Calculated properties

1. Al1 Ca1 Cl4 F2 In1 (C2, monoclinic): optPBE-vdW volume per atom 24.8 Å³/atom
2. Co1 Cu4 Pt1 Sc6 (C2/m, monoclinic): DFT (LDA) theoretical E_g 0.00 eV
3. LiNbO3-type ZnSnO3, +4.5% uniaxial strain parallel to [1-100]: DFT (LDA) energy relative to the unstrained structure 15.10 meV/atom, uniaxial stress σ (positive in tension) 9.785 GPa
4. Ru1 Y1 (P6_3/mmc, hexagonal): r2SCAN+D3(BJ) electronic density of states near the Fermi level (within about 0.2 eV) 0.394 states/eV per atom, average Fermi velocity 6.919 10⁵ m/s
5. SrZrP2O8 (C2/m): SOGGA average electron effective mass 1.77 m_0
6. As2 Cd1 Mg1 P2 Sr4 (Pm, monoclinic): DFT-PBEsol volume per atom 27.4 Å³/atom
7. Al1 Ga1 P2 (Pmm2, orthorhombic): PET-MAD-S 1.6 (machine-learned potential) volume per atom 20.4 Å³/atom
8. TaS2 (R-3m), +6.75% shear strain between [11-20] and [1-100]: r2SCAN+D3(BJ) (remark: without LO-TO splitting) highest phonon wavenumber at q = 0 (without LO–TO splitting) 381 1/cm; vs experiment: unstrained TaS2 (2H, P63/mmc): highest zone-centre phonon = 400 cm⁻¹ (Raman spectroscopy)
9. Ag1 N2 P1 (I-42d, tetragonal): DFT (r2SCAN) hole eff. mass (directional harmonic avg.) 1.282 m_0
10. Al1 As4 Ga2 Tl1 (I-42m, tetragonal): BEEF-vdW volume per atom 25.9 Å³/atom
11. Ge3 Si1 Sr1 (I4mm, tetragonal): hybrid DFT (HSE06) volume per atom 21.5 Å³/atom
12. BaSrFeTaO6 (F-43m): CHGNet 0.3.0 (machine-learned potential) (remark: not the ground state) VRH shear modulus G 68.82 GPa, Young's modulus (Voigt–Reuss–Hill average) 177.1 GPa, highest Γ-point phonon frequency of the simulation cell 781.5 1/cm, energy of mixing ΔE_mix (reference states: Ba2FeTaO6 and Sr2FeTaO6, both in space group Fm-3m) 1.033 meV/atom, Poisson's ratio ν_H in the Hill approximation 0.286, longitudinal wave velocity of the polycrystalline aggregate 5.763 km s⁻¹
13. H5NCl2 (Imm2): HSE06+D3 unit cell dimension a 5.469 Å, lattice constant b 5.942 Å, cell length c 6.855 Å, density 1.341 g/cm3, mean nearest-neighbour (NN) spacing 1.218 Å, shortest center-to-vertex distance in the H coordination polyhedron 1.027 Å
14. Al1 P1 S2 Se1 Te1 (P1, triclinic), periodic 1/1 multilayer: DFT-PBEsol orientationally averaged electronic relative permittivity ε_r,∞ 7.561, orientationally averaged refractive index in the long-wavelength limit 2.750
15. C3 V1 Zr2 (I4/mmm, tetragonal): HISS electronic density of states near the Fermi level (within about 0.2 eV) 0.262 states/eV per atom
16. C2 Pd1 (Pa-3, cubic), lattice fixed to that of PdN2: DFT (LDA) theoretical E_g 0.00 eV
17. fluorite-type CoSi2, shear strain of +2.25% between the [110] and [001] directions: DFT (LDA) lowest Γ-point phonon frequency excluding acoustic modes (imaginary reported as negative) 339.4 1/cm
18. TiIrPtAu (Pmmm): DFT-PBEsol lowest Γ-point phonon frequency excluding acoustic modes (imaginary reported as negative) 94.25 1/cm
19. Ag1 As1 Li2 S4 (I-42m, tetragonal), (100) in-plane biaxial strain of +4.5%, no out-of-plane cell relaxation: DFT (r2SCAN) lowest Γ-point phonon frequency excluding acoustic modes (imaginary reported as negative) 52.49 1/cm, orientationally averaged electronic relative permittivity ε_r,∞ 5.016, orientationally averaged refractive index in the long-wavelength limit 2.240
20. Br5 Cl1 In2 (P1, triclinic): DFT (LDA) (remark: doubtful: it includes the strain energy of another functional's geometry) energy of mixing ΔE_mix (reference states: InCl3 and InBr3, both in space group C2/m) 1.068 meV/atom
21. MnNiCu (I4mm): DFT (r2SCAN) electronic density of states near the Fermi level (within about 0.2 eV) 0.502 states/eV per atom, average Fermi velocity 3.919 10⁵ m/s, spin polarization P close to the Fermi level -33.91 %, largest atomic spin magnetic moment 3.706 μ_B
22. As4 Ca3 Cu2 Mg2 (P-3m1, trigonal), lattice fixed to that of Sr3Mg2Cu2As4: PBE0 theoretical E_g 1.58 eV
23. Au1 Lu1 O2 (P6_3/mmc, hexagonal): PBEsol+U+D3 (remark: without LO-TO splitting) highest phonon wavenumber at q = 0 (without LO–TO splitting) 692 1/cm
24. Mg2 Nb2 O7 (C2/m, monoclinic): HISS+SOC theoretical lowest direct band-gap energy E_dir 6.164 eV, hole eff. mass (directional harmonic avg.) 1.443 m_0